With LDA, we obtain for an atomically thin sheet of VS2 (-3% in-plane uniaxial strain perpendicular to the shortest lattice vector) a total magnetic moment per atom of 0.1 μB/atom. With PBE, we obtain for FeCoPtNi [No. 47] a total magnetic moment per atom of 1.4 μB/atom. Measurements on Fe0.25Co0.25Ni0.25Pt0.25 (alloy, Fm-3m) find a saturation moment per atom of 1.456 μB (50 K, isothermal magnetization curve). Calculations on Cu2HgSiO4 [No. 164] with PBE (remark: doubtful) yield a total magnetic moment per atom of 0.1 μB/atom. With PBE, we obtain for YFe3 [No. 166] (-0.8% biaxial strain parallel to (0001)) a total magnetic moment per atom of 1.4 μB/atom. Experiment gives unstrained YFe3 (R-3m) a saturation moment per atom of 1.31 μB. With rVV10, we obtain for Cu3GeO4 [No. 8] (using the Sn3GeO4 cell parameters) a total magnetic moment per atom of 0.0 μB/atom. With PBE, we obtain for GdFePt [No. 74] (+1.2% biaxial strain parallel to (001)) a total magnetic moment per atom of 3.1 μB/atom. With LDA, we obtain for Pt2Fe3 [No. 139] a total magnetic moment per atom of 1.7 μB/atom. Calculations on ζ-Mn2N (+2.4% axial strain in the [001] direction) with PBE yield a total magnetic moment per atom of 1.4 μB/atom. With PBEsol, we obtain for TiVO4 [P21/m] (-2% uniaxial strain along [010]) a total magnetic moment per atom of 0.2 μB/atom. With PBEsol, we obtain for MnFeGe4 [No. 97] (biaxially strained by +2% in the (100) plane, cell otherwise fixed) a total magnetic moment per atom of 0.4 μB/atom. With HSE06, we obtain for Sr2HfRuO6 [No. 12] (+4.5% biaxial strain parallel to (001)) a total magnetic moment per atom of 0.2 μB/atom. With PBE+rVV10L, we obtain for Mn2CuAl [Pmmm] a total magnetic moment per atom of 1.3 μB/atom. Calculations on MnRuCo2Pt2Ni2 [P4/mmm] with PBEsol yield a total magnetic moment per atom of 1.1 μB/atom. With PBE, we obtain for La2Co2AlAs [No. 99] (+1% biaxial strain parallel to (001)) a total magnetic moment per atom of 0.2 μB/atom. With PBE, we obtain for BaCoCO2 [P4/mmm] (on the lattice of SrCoCO2) a total magnetic moment per atom of 0.1 μB/atom. With PBEsol, we obtain for MnFePt2 [I-4m2] (-1.5% uniaxial strain along [001]) a total magnetic moment per atom of 0.1 μB/atom. With PBEsol, we obtain for an atomically thin sheet of CdNiTiTe4 (in-plane strain: +1%, biaxial) a total magnetic moment per atom of 0.0 μB/atom. Calculations on an atomically thin sheet of GeCrTe3 with HSE03 yield a total magnetic moment per atom of 0.6 μB/atom. Calculations on an atomically thin sheet of SbVTe4 with PBE yield a total magnetic moment per atom of 0.2 μB/atom. With LDA, we obtain for CuCr2S4 [No. 227] (under an applied pressure of 1.5 GPa) a total magnetic moment per atom of 0.7 μB/atom. Measurements on CuCr2S4 (spinel, Fd-3m) at ambient pressure find a saturation moment per atom of 0.654 μB (4 K). Calculations on Ag2MnFeO3 [P212121] with r2SCAN yield a total magnetic moment per atom of 0.1 μB/atom. Calculations on Sc3Co2Ge3 [Cmcm] with PBE yield a total magnetic moment per atom of 0.0 μB/atom. Calculations on BiFeAl2O6 [R3] with HSE06 (remark: not the ground state) yield a total magnetic moment per atom of 0.5 μB/atom. With PBE+U, we obtain for Mn2BiI [No. 156] a total magnetic moment per atom of 0.0 μB/atom. With PBEsol, we obtain for Au2CoSn [No. 187] (remark: not the ground state) a total magnetic moment per atom of 0.5 μB/atom. Calculations on Mg7Mn5O12 [P3m1] with PBE+U yield a total magnetic moment per atom of 0.2 μB/atom. With r2SCAN, we obtain for SrV4Au3O12 [No. 2] a total magnetic moment per atom of 0.0 μB/atom. With WC, we obtain for CuVTeSe [No. 25] a total magnetic moment per atom of 0.5 μB/atom. Calculations on MnFePtNi [No. 47] (+2% biaxial strain parallel to (100)) with revPBE (remark: not the ground state) yield a total magnetic moment per atom of 1.6 μB/atom. Calculations on Mn6Co2CN [No. 123] (using the Mn6Hg2CN cell parameters) with TPSS yield a total magnetic moment per atom of 2.3 μB/atom. Calculations on Ni3Pt [R-3m] with PBE yield a total magnetic moment per atom of 0.6 μB/atom. Measurements on Ni0.75Pt0.25 (alloy) find a saturation moment per atom of 0.44 μB. Calculations on VSnSe4 [P2/m] (-4.5% uniaxial strain along [010], other dimensions held) with LDA yield a total magnetic moment per atom of 0.0 μB/atom.